Calculated properties

When cubic YOF (F-43m) is calculated with r²SCAN, the B$_0$ is 156 GPa.
We ran r²SCAN+rVV10 on MnAs$_2$S$_4$ (Ibam) and found that its volume per atom is 24.9 Å^3/atom.
When O3-type NaVS$_2$ is calculated with r²SCAN, the crystal density is 3.19 g/cm^3, the energy relative to competing phases is -55 meV atom⁻¹ and the cohesive energy (E$_{coh}$) is 4.24 eV atom⁻¹.
Experimentally, YBO2Se (Cmc21) has a band gap of 3.45 eV (optical). We ran r²SCAN on YBO$_2$Se (Cmc2$_1$) and found that its calculated band gap is 2.77 eV.